Simulation summary

[DFT (r2SCAN)] orthorhombic Ta2MgS6 in Imm2, orthorhombic: computed smallest direct gap = 0.463 eV
[DD-RSH-CAM] monoclinic CdZnMg4S6 in C2/m, monoclinic, under 10 GPa: computed smallest direct gap = 3.368 eV
[DFT-PBEsol] Sr2Ga2Al2TeS7 in Cm, +2.4% uniaxial strain along [100]: computed smallest direct gap = 2.630 eV
[hybrid DFT (HSE06)] orthorhombic Al3Ga5Sb4As4 in Amm2, orthorhombic, -1.5% strain applied along the [100] axis: computed smallest direct gap = 0.876 eV
[DD-RSH-CAM] Sb2O3 in P21/c: computed smallest direct gap = 4.084 eV [measured: Sb2O3 (orthorhombic, Pccn): optical gap 3.3 eV]
[hybrid DFT (HSE06)] thortveitite (Sc2Si2O7) in C2/m, +1% uniaxial strain along [001], other dimensions held: computed smallest direct gap = 6.525 eV
[DFT-PBEsol] monoclinic LaBaBS4 in C2/m, monoclinic: computed smallest direct gap = 1.894 eV
[QSGW] GaTaO4 in Cmmm, +1% uniaxial strain along [100]: computed smallest direct gap = 4.652 eV
[hybrid DFT (HSE06)] KLiO2 in P63/mmc: computed smallest direct gap = 3.377 eV
[HSEsol] orthorhombic Mg3Cd2S3Se2 in Imm2, orthorhombic: computed smallest direct gap = 2.775 eV, hole mass (harmonic mean over directions) = 0.523 m_e
[SCAN+rVV10] monoclinic PtTeBr2 in P21/m, monoclinic: computed smallest direct gap = 1.584 eV
[hybrid DFT (HSE06)] triclinic ZnAgKSeS in P-1, triclinic, lattice parameters set to KAgCdSeS values (remark: doubtful: it relaxed to a cell whose proportions differ from the given one's by over 8%): computed smallest direct gap = 3.122 eV
[r²SCAN+D3(BJ)] tetragonal ordered GaP0.4As0.6 in I-4m2, tetragonal: computed smallest direct gap = 1.527 eV [measured: GaP0.4As0.6 (alloy, F-43m): band gap 1.91 eV (300 K)]
[GW (G0W0 from HSE06)] orthorhombic ordered Sc0.25Al0.75N in Amm2, orthorhombic, +1% equibiaxial strain in (010): computed smallest direct gap = 4.813 eV
[r²SCAN+D3(BJ)] monoclinic Ta2LuYO8 in C2, monoclinic: computed smallest direct gap = 4.782 eV
[evGW0@r²SCAN] orthorhombic AlInPAs in Pmm2, orthorhombic: computed smallest direct gap = 1.741 eV